First-principles data

Within HSE06, Cr substituting for Mo (site 1 of 3) in SnMo3S7Te (space group P3m1) (1 in 9) (remark: doubtful: it includes the strain energy of another functional's geometry) is found to have a substitutional energy of 1.54 eV.

Within HISS, SnO2 (stannic oxide) (space group C2/m) is found to have a mean atomic volume of 12.5 Å^3/atom. Experiment gives SnO2 (P42/mnm) a volume of 11.92 Å³/atom (diffraction).

A neutral Ta vacancy in Ti2Ta2Co (space group I4/mmm) (25-atom cell) was studied in PBEsol+DMFT, where its highest long-lived on-site d-electron moment in the paramagnetic (PM) phase equals 0.338 Bohr magnetons and its maximum equal-time d-shell moment equals 1.633 Bohr magnetons.

Within HSE06, the GaZn3La4 (11-20) surface (space group R-3m) (13.1 Å film) (remark: doubtful: the cell's symmetry or starting geometry may have kept it from a lower structure) is found to have an electron work function of 3.08 eV.

the Zn2Ni6C (1 1 1) surface (space group Fm-3m) (16.6 Å film) was studied in PET-OMat-S (machine-learned potential), where its specific surface energy equals 1.76 J/m².

A neutral Br vacancy (next to 2 K, 3 Rb and 1 Tl) in TlKRb2Br4 (space group P2/m) (32-atom cell) was studied in r2SCAN+rVV10, where its theoretical width of the largest electronic gap close to E_F equals 2.902 eV and its theoretical ε(lowest unoccupied) − ε(highest occupied) equals 0.770 eV.

Within PBEsol, Lu substituting for Mg (4-fold site) in Mg2SiO4 (magnesium orthosilicate) (space group Cmc2_1) (1 in 12) is found to have a substitutional energy of 1.34 eV.

Within r2SCAN, Au substituting for Cu in Cu2AgPt (space group I4/mmm) (1 in 16) is found to have a cell parameter a of 4.036 Å, a c of 6.899 Å, an average distance from the impurity site to the 12 nearest atoms of 2.770 Å and a relative change in volume per atom of 1.614 %.

antiperovskite tetramanganese nitride was studied in PBEsol, where its mean density of states in a window of roughly ±0.4 eV centred on E_F equals 0.942 states/eV per atom, its spin polarisation near the Fermi level equals 44.05 % and its highest spin moment of any atom equals 3.065 Bohr magnetons. As measured, it has an ordered moment of 0.9 μB (for Mn, face-centre site).

Within PBEsol, Zn substituting for Ga in GaCu2AgS4 (space group Pmn2_1) (1 in 4) is found to have a mean density of states in a window of roughly ±0.4 eV centred on E_F of 0.641 states/eV per atom.

Re substituting for Cd in stannite-type CdCu2GeTe4 (1 in 4) was studied in AM05 (remark: doubtful: it includes the strain energy of another functional's geometry), where its substitutional energy equals 3.35 eV.

Within PBEsol, NiBa2SbO6 (space group Fm-3m) is found to have a K_0 of 152 GPa.

Within r2SCAN, ordered Mg0.25Cd0.25Hg0.5Se (space group P3m1) is found to have a cell parameter a of 4.332 Å and a c of 14.10 Å.

NiCoRuFe (space group Fmmm) was studied in LDA, where its net magnetization equals 0.71 μB/atom.

Within PET-MAD-S 1.6 (machine-learned potential), Sn3GaSc2 (space group I4_1/amd) (remark: without LO-TO splitting) is found to have a highest phonon wavenumber at q = 0 (without LO–TO splitting) of 237 cm⁻¹.

enargite-type Cu3SbS4 was studied in WC, where its mean density of states in a window of roughly ±0.4 eV centred on E_F equals 0.288 states/eV per atom.